{"compound": "Li3Au", "space_group": "Fm-3m, #225", "method": "PET-OMat-S (machine-learned potential)", "bulk modulus [GPa]": 35}
{"compound": "Fe2Co2Pd3Ni", "space_group": "P2/m, #10", "method": "PET-OMat-S (machine-learned potential)", "average volume per atom [Å^3/atom]": 13.0}
{"compound": "BaO (barium monoxide)", "space_group": "P4/nmm, #129", "system": "on the lattice of PbO", "method": "r2SCAN+rVV10", "remark": "without LO-TO splitting", "ω_max(Γ) [cm^-1]": 458, "experiment": "unstrained BaO (Fm-3m): highest zone-centre phonon 146 cm⁻¹ (infrared TO mode)"}
{"compound": "SrFe2ZrO6", "space_group": "Imm2, #44", "system": "-0.5% biaxial strain in the (001) plane", "method": "MACE-MPA-0 (machine-learned potential)", "average volume per atom [Å^3/atom]": 12.0}
{"compound": "CdI2-type platinum diselenide", "system": "+2.4% uniaxial strain along [1-100], other dimensions held", "method": "r2SCAN+D3(BJ)-ATM", "remark": "doubtful: it relaxed to a cell whose proportions differ from the given one's by over 8%", "electronic DOS in a window of about ±0.2 eV centered on the Fermi energy [states/eV per atom]": 0.077, "E_strained − E_unstrained [meV/atom]": 6.529, "uniaxial stress σ (positive in tension) [GPa]": 3.986}
{"compound": "CoZnV4O8", "space_group": "I-4, #82", "method": "PBE+U", "maximum spin magnetic moment on a single atom [Bohr magnetons]": 2.660}
{"compound": "FeNi2ZnAl2", "space_group": "Pm", "system": "-1% uniaxial strain along [001]", "method": "DFT (PBE)", "largest Al–ligand distance in the first coordination shell [Å]": 2.966, "average strain perpendicular to the loading direction [%]": 0.328}
{"compound": "delafossite CuTaN2", "space_group": "R-3m", "system": "+1.6% biaxial strain in the (10-10) plane, other dimensions held", "method": "PET-OMAD-S (machine-learned potential)", "E_strained − E_unstrained [meV/atom]": 10.28, "average in-plane stress (σxx + σyy)/2 (tensile > 0) [GPa]": 8.091}
{"compound": "Pb2FeTaO6 (lead iron tantalate)", "space_group": "P4/mmm, #123", "system": "+1.8% shear strain between [110] and [001]", "method": "DFT (PBEsol)", "remark": "not the ground state", "electronic DOS in a window of about ±0.2 eV centered on the Fermi energy [states/eV per atom]": 0.307, "degree of spin polarisation around EF [%]": -46.05, "maximum spin magnetic moment on a single atom [Bohr magnetons]": 3.255, "E_strained − E_unstrained [meV/atom]": 0.875, "τ [GPa]": 1.272, "experiment": "unstrained Pb2FeTaO6 (alloy, R3m): ordered moment 3.08 μB (for Fe, 10 K, neutron powder diffraction)"}
{"compound": "TaNbC2", "space_group": "P4/mmm", "method": "r2SCAN meta-GGA", "remark": "doubtful: it includes the strain energy of another functional's geometry", "formation energy per atom [eV per atom]": -0.72}
{"compound": "rhombohedral BTO", "space_group": "R3m, #160", "system": "-1.6% biaxial strain in the (10-10) plane", "method": "rigid-ion Morse (force field)", "remark": "doubtful", "wavenumber of the lowest-lying optical phonon at the Brillouin zone centre (negative if imaginary) [cm^-1]": 190.9}
{"compound": "HfTiO4", "space_group": "I-4m2", "system": "at 3 GPa", "method": "revPBE", "average volume per atom [Å^3/atom]": 13.0}
{"compound": "CaNi5", "space_group": "P6/mmm", "method": "SevenNet-l3i5 (machine-learned potential)", "formation energy per atom [eV per atom]": -0.13}
{"compound": "Al3As2Sb", "space_group": "I-4m2, #119", "method": "DFT-LDA", "formation energy per atom [eV per atom]": -0.37}
{"compound": "ZrCo6Ge3Si3", "space_group": "P-6m2, #187", "method": "DFT (PBEsol)", "cell parameter a [Å]": 4.918, "unit-cell parameter c [Å]": 7.613, "density [g/cc]": 7.779, "average nearest-neighbour interatomic distance [Å]": 2.379}
{"compound": "Ag2ClF", "space_group": "P4/mmm", "method": "r2SCAN meta-GGA", "directionally averaged hole effective mass (harmonic mean) [m_0]": 0.641}